* orthorhombic Zn4Si2O7(OH)2·H2O [Imm2]: HSE06 calculated minimum vertical gap between the valence and conduction bands 5.45 eV
* monoclinic MoVTi3 [P21/m], (100)-oriented surface: r2SCAN specific surface energy 2.02 J m-2
* monoclinic In2Cu2TeS3 [C2]: r2SCAN crystallographic density D_x 5.19 g/cm³, decomposition energy ΔE_d (compound minus competing phases) 29 meV per atom, crystal binding energy relative to isolated atoms 3.50 eV/atom
* orthorhombic GaScTe3 [Cmc21]: HSE06 calculated minimum vertical gap between the valence and conduction bands 0.86 eV, calculated band gap including spin-orbit coupling 0.61 eV
* rhombohedral AgSbTe2 [R-3m]: r2SCAN+rVV10 atomic volume 27.9 A^3/atom [observed: AgSbTe2 (P4/mmm): volume 27.91 Å³/atom (293 K, diffraction)]
* orthorhombic AlCd2AgS4 [Pmn21]: G0W0 with spin-orbit coupling calculated band gap 2.91 eV
* tetragonal Ni5GeSi [P4/mmm], (113)-oriented surface, non-spin-polarized: r2SCAN work function 4.85 eV
* monoclinic Ti2Sc2N3 [C2/m]: r2SCAN crystallographic density D_x 4.54 g/cm³, decomposition energy ΔE_d (compound minus competing phases) 94 meV per atom, crystal binding energy relative to isolated atoms 6.32 eV/atom, density of states at the Fermi level 0.42 per eV per atom
* cubic Ge3P4 [P-43m]: r2SCAN crystallographic density D_x 3.97 g/cm³, decomposition energy ΔE_d (compound minus competing phases) 46 meV per atom, crystal binding energy relative to isolated atoms 3.57 eV/atom
* triclinic Zr2Lu2O7 [P-1], non-spin-polarized: r2SCAN+rVV10 atomic volume 14.5 A^3/atom
* InAl4Sb5 [Imm2], (100) surface: r2SCAN (remark: on (100), N next to Al, H to Sb) r²SCAN barrier height ΔE‡ for dissociating adsorbed NH3 1.40 eV, r²SCAN co-adsorption energy of adjacent NH3 fragments -0.53 eV, TS energy for NH3 bond scission calculated with the r2SCAN meta-GGA -0.095 eV
* monoclinic WAg8Sb7S8 [Cm]: HSE06 calculated band gap 0.83 eV
* NaLa4Te5 [Immm]: r2SCAN shear modulus G 24 GPa, Young's modulus E 61 GPa
* Cu2GeSeS2 [Imm2], (011) surface: r2SCAN specific surface energy 0.41 J m-2
* tetragonal VMgO2 [I41/amd]: the spin-polarised Bethe-Salpeter equation (on G0W0's levels from HSE06) lowest d–d excitation energy from the Bethe–Salpeter equation 1.44 eV
* monoclinic SrB2S4 [P21/c]: HSE06 calculated minimum vertical gap between the valence and conduction bands 3.82 eV, calculated band gap including spin-orbit coupling 3.82 eV
* Cu2ZnGeTe3S [Cm], (130) surface: HSE06, as a correction to r2SCAN+rVV10 ionization potential from the HSE06 hybrid functional 4.92 eV, HSE06 electron affinity 4.28 eV
* orthorhombic SnCu2Th2 [Cmmm]: r2SCAN total magnetic moment per atom 0.00 μB per atom
* tetragonal Co2DyGe2 [I4/mmm]: r2SCAN (remark: 4f moments left out) total magnetic moment per atom 0.00 μB per atom
* tetragonal AlFeSi [I4mm], (110)-oriented surface: r2SCAN E_ad of O using r²SCAN -0.76 eV, E_ad of N using r²SCAN -0.22 eV, r2SCAN adsorption energy of N relative to that of O 0.537 eV
* orthorhombic MoLa2N3 [Immm]: LDA dimensionless spin-fluctuation-mediated repulsion μₛ 0.16
* Y5SnTe5 [C2/m], interstitial Se: r2SCAN+rVV10 (remark: with one Te atom pushed out of its site, with the framework broken) binding energy (BE) of one additional Se atom 0.33 eV
* orthorhombic Ca3Sb2O [Cmcm]: r2SCAN+rVV10 B_0 49 GPa
* In2Te2S [Imm2]: r2SCAN+rVV10 formation energy from the elements -0.49 eV/atom
* tetragonal MoBaO4: r2SCAN+rVV10 crystallographic density D_x 5.00 g/cm³, decomposition energy ΔE_d (compound minus competing phases) -92 meV per atom, crystal binding energy relative to isolated atoms 6.06 eV/atom [observed: density 4.975 g/cm³ (298 K)]
* Mn3WO6 [R-3]: r2SCAN+U formation energy from the elements -2.13 eV/atom
* PuNi3-type Ir3Y, (11-26)-oriented surface: r2SCAN specific surface energy 2.15 J m-2
* Sr2Fe2OSe2F2 [I4/mmm], interstitial O: r2SCAN binding energy (BE) of one additional O atom 0.57 eV, relaxation volume of one O interstitial 11.7 Å3, net cell magnetic moment change ΔM for one added O atom 0.00 μ_B
* triclinic Sr7CuZr8B16O48 [P1]: PBEsol shear modulus G 43 GPa, Young's modulus E 113 GPa
* BiSc6Se3 [P21/m], neutral Se vacancy: r2SCAN change in total supercell magnetisation on introducing a vacancy 2.59 μ_B
* tetragonal Bi2SnZn [I-42d]: r2SCAN+rVV10 shear modulus G 19 GPa, Young's modulus E 49 GPa
* cubic Pd3Ca [Pm-3m]: r2SCAN calculated band gap 0.00 eV